Q: What does PET-OMAD-S (machine-learned potential) give for Cs2InBiCl6 in P4/mmm?
A: The volume is 34.3 Å³ per atom.

When unstrained CdS (F-43m) is measured, the volume is 24.81 Å³/atom (diffraction).
Q: What does Stillinger-Weber (force field) give for CdS (cadmium(II) sulfide) in P3m1 (-1.5% (0001) biaxial strain)?
A: The volume is 24.3 Å³ per atom.

Task: estimate the GFN1-xTB (tight binding) result for ordered GaAs0.8Sb0.2 in Cm.
Answer: volume 25.0 Å³ per atom

Task: estimate the PET-OMat-S (machine-learned potential) result for ordered HgTe0.25Se0.75 in P-43m.
Answer: volume 32.3 Å³ per atom